{"formula": "HfAuIn", "sg": "F-43m, cubic", "case": "biaxial ε∥ = -1%, (001) plane", "xc": "DFT-r2SCAN", "volume [A^3/atom]": 21.9}
{"formula": "Mg2Pd", "sg": "I4/mmm", "case": "on the lattice of Ti2Pd", "xc": "DFT-PBEsol", "remark": "without LO-TO splitting", "highest Γ-point phonon frequency [cm^-1]": 356}
{"formula": "NiCuAl2", "sg": "Fm-3m, cubic", "xc": "DFT-HSE06", "DOS within ~0.2 eV of EF [states/eV per atom]": 0.177, "mean magnitude of the group velocity on the Fermi surface [10⁵ m/s]": 13.29, "arithmetic mean of the Voigt and Reuss shear moduli [GPa]": 68.83, "E_VRH [GPa]": 178.8, "stiffness matrix element C11 [GPa]": 190.4, "stiffness matrix element C12 [GPa]": 127.1}
{"formula": "FeBr4", "sg": "Cmmm, orthorhombic", "xc": "SCAN+rVV10", "largest on-site spin moment [μB]": 3.462}
{"formula": "β-Si3N4", "sg": "P6_3/m, hexagonal", "measured": "volume 10.42 Å³/atom (diffraction)", "xc": "DFT-PBEsol", "volume [A^3/atom]": 10.5}
{"formula": "Cs2TlInBr4", "sg": "P2/m, monoclinic", "xc": "DFT (LDA)", "calculated Eg (direct) [eV]": 2.561}
{"formula": "MgHfN2", "sg": "R-3m, rhombohedral", "case": "external pressure of 2.5 GPa", "xc": "DFT-r2SCAN", "calculated band gap [eV]": 1.62}
{"formula": "RuB", "sg": "P-6m2", "case": "+3.6% biaxial strain in the (11-20) plane, other dimensions held", "xc": "PET-OMAD-S (machine-learned potential)", "strain energy Es [meV atom⁻¹]": 55.65, "average in-plane stress (tensile positive) [GPa]": 23.27}
{"formula": "Cs2RbMg3H9", "sg": "R-3m, rhombohedral", "xc": "DFT (LDA)", "harmonic mean of the directional hole effective masses [m_e]": 0.969}
{"formula": "ordered Cd0.25Zn0.75Se", "sg": "P-4m2, tetragonal", "case": "biaxial ε∥ = -0.75%, (110) plane", "xc": "Stillinger-Weber (force field)", "remark": "without LO-TO splitting", "highest Γ-point phonon frequency [cm^-1]": 332}
{"formula": "Ti4MoV3C4", "sg": "R3m, rhombohedral", "xc": "PET-OMAD-S (machine-learned potential)", "volume [A^3/atom]": 11.9}
{"formula": "InScO2", "sg": "R-3m", "xc": "SG4", "DOS within ~0.2 eV of EF [states/eV per atom]": 0.250, "mean magnitude of the group velocity on the Fermi surface [10⁵ m/s]": 3.934}
{"formula": "LaInO3", "sg": "P6_3/mmc, hexagonal", "case": "biaxial ε∥ = -1.2%, (0001) plane", "xc": "PET-OMat-S (machine-learned potential)", "strain energy Es [meV atom⁻¹]": 2.517, "average in-plane stress (tensile positive) [GPa]": -2.162}
{"formula": "Pb7SnSe8", "sg": "P4/mmm, tetragonal", "xc": "PET-OMat-S (machine-learned potential)", "bulk modulus B [GPa]": 43}
{"formula": "BaSr5SSe3Te2", "sg": "Cm", "case": "-2.4% uniaxial strain along [100], other dimensions held", "xc": "DFT-HSE06", "calculated Eg (direct) [eV]": 2.696, "strain energy Es [meV atom⁻¹]": 5.570, "applied uniaxial stress (σ > 0 for tension) [GPa]": -2.338}
{"formula": "BaPbF6", "sg": "R-3, rhombohedral", "case": "[1-100]–[0001] shear strain: +2.25%", "xc": "WC", "calculated Eg (direct) [eV]": 3.420}
{"formula": "CuSc2ZrO", "sg": "P4/mmm, tetragonal", "xc": "MACE-MPA-0 (machine-learned potential)", "stiffness matrix element C44 [GPa]": 56.86, "polycrystalline Poisson's ratio ν (Hill average)": 0.288, "longitudinal wave velocity of the polycrystalline aggregate [km s⁻¹]": 5.898, "shear sound speed (polycrystalline) [km s⁻¹]": 3.220, "θD from the mean sound velocity [K]": 418.5}
{"formula": "D022 TaNi3", "xc": "PBEsol+DMFT", "largest persistent d-electron local moment in the paramagnet [μB]": 0.040, "instantaneous d-shell moment (maximum over sites) [μB]": 1.034, "mass enhancement m*/m": 1.188}
{"formula": "Li2TaNbO6", "sg": "Imm2, orthorhombic", "xc": "DFT-HSE06", "volume [A^3/atom]": 12.3}
{"formula": "GaAlS2Se", "sg": "Cm", "xc": "DFT-PBEsol", "remark": "without LO-TO splitting", "highest Γ-point phonon frequency [cm^-1]": 486}
{"formula": "Ra2YMoO6", "sg": "Fm-3m, cubic", "case": "biaxial ε∥ = -1.5%, (001) plane", "xc": "DFT-r2SCAN", "volume [A^3/atom]": 14.9}
{"formula": "GaSeI", "sg": "P2_1/m, monoclinic", "xc": "rVV10", "remark": "doubtful", "harmonic mean of the directional hole effective masses [m_e]": 0.493}
{"formula": "MgCd5Te6", "sg": "Pm", "xc": "DFT-HSE06", "volume [A^3/atom]": 35.1}
{"formula": "MoNi2Cu", "sg": "P4/mmm", "xc": "DFT-HSE06", "remark": "doubtful: it includes the strain energy of another functional's geometry", "ΔEf [eV/atom]": 0.12}
{"formula": "Li2TlAlSe4", "sg": "I-4, tetragonal", "case": "biaxial ε∥ = -3%, (001) plane", "xc": "vdW-DF-C09", "strain energy Es [meV atom⁻¹]": 4.877, "average in-plane stress (tensile positive) [GPa]": -1.106}
{"formula": "VSb2", "sg": "I4/mcm", "xc": "LDA (VWN)", "calculated band gap [eV]": 0.00}
{"formula": "TbCo2Si2", "sg": "I4/mmm", "xc": "DFT-PBEsol", "calculated band gap [eV]": 0.00}
{"formula": "rocksalt SrSe", "case": "biaxial ε∥ = -1.2%, (001) plane", "measured": "unstrained SrSe (NaCl structure, Fm-3m): smallest direct gap 4.47 eV (2 K, at X)", "xc": "DFT-HSE06", "calculated Eg (direct) [eV]": 3.692}
{"formula": "TaMoRhPt", "sg": "Pmmm, orthorhombic", "xc": "DFT-PBEsol", "volume [A^3/atom]": 15.1}
{"formula": "ZrTiVN3", "sg": "Imm2, orthorhombic", "xc": "MACE-MPA-0 (machine-learned potential)", "bulk modulus B [GPa]": 236}
{"formula": "Ba2PdCu", "sg": "R3m, rhombohedral", "xc": "DFT-r2SCAN", "volume [A^3/atom]": 37.1}
{"formula": "GaAlNP", "sg": "R3m, rhombohedral", "case": "(0001) plane strained biaxially by +1%, remaining dimensions unchanged", "xc": "DFT-r2SCAN", "mean distance to the closest neighbouring atom [angstrom]": 2.043, "shortest Ga nearest-neighbour distance [angstrom]": 2.137, "longest Ga–X distance (X = first-shell neighbor) [angstrom]": 2.332}